Computed values

Calculations on hcp Rh with MEAM (force field) yield a volume per atom of 13.7 Å³/atom. In experiments on Rh (Fm-3m), the volume is 13.75 Å³/atom (diffraction).
Calculations on Mg2CdZnO4 (I-42m, #121) with DFT-PBEsol yield a directionally averaged hole effective mass (harmonic mean) of 0.693 m_0, a VRH shear modulus G of 35.18 GPa, a VRH Young's modulus of 96.21 GPa, a second-order elastic constant C11 of 148.5 GPa and a second-order elastic constant C12 of 110.5 GPa.
Calculations on NbRuRhGa (F-43m, #216) with MS0 yield a volume per atom of 14.7 Å³/atom.
Calculations on MgCd2P2 (P-3m1) with DFT-PBEsol yield a volume per atom of 20.1 Å³/atom.
Calculations on Hf6Nb2VIn3 (Cmmm, #65) with DFT-PBEsol (remark: without LO-TO splitting) yield a maximum zone-center phonon frequency (no LO-TO splitting) of 190 cm⁻¹.
Calculations on Ag2Sc2S3Se (C2, #5) ((001) plane strained biaxially by -1%) with DFT-PBEsol (remark: without LO-TO splitting) yield a maximum zone-center phonon frequency (no LO-TO splitting) of 354 cm⁻¹.
With DFT-r2SCAN, we obtain for Hf2AsP (R3m, #160) a volume per atom of 18.8 Å³/atom.
With r2SCAN+D3(BJ)-ATM, we obtain for In2Ga2As3Sb (P3m1) (at 1.5 GPa) a volume per atom of 26.2 Å³/atom.
Calculations on NbW3 (P4/mmm, #123) with DFT-r2SCAN yield a density of 16.39 g/cc, an avg. NN distance rNN of 2.768 Å, a lattice constant a of 4.519 Å, a c lattice constant of 3.197 Å and an average distance from the Nb site to its 8 nearest neighbors of 2.768 Å.
Calculations on Ni2Sn3 (P-3m1, #164) with MACE-MPA-0 (machine-learned potential) yield a second-order elastic constant C44 of 5.11 GPa, a ν_VRH of 0.443, a longitudinal sound speed in the polycrystalline material of 3.405 km/s, a transverse elastic wave velocity in the polycrystal of 1.094 km/s and a θD from the mean sound velocity of 138.0 K.
With DFT-HSE06, we obtain for ilmenite-type ZnTiO3 (R-3) (+1.2% biaxial strain in the (0001) plane) a calculated band gap Eg of 4.74 eV. Experiment gives unstrained ZnTiO3 (R-3) a band gap of 3.1 eV.
Calculations on AgHgPTe4 (Pc, #7) with r2SCAN+D3(BJ)-ATM (remark: doubtful) yield a relative permittivity εr (electronic contribution, averaged over directions) of 13.31 and an orientationally averaged refractive index in the long-wavelength limit of 3.648.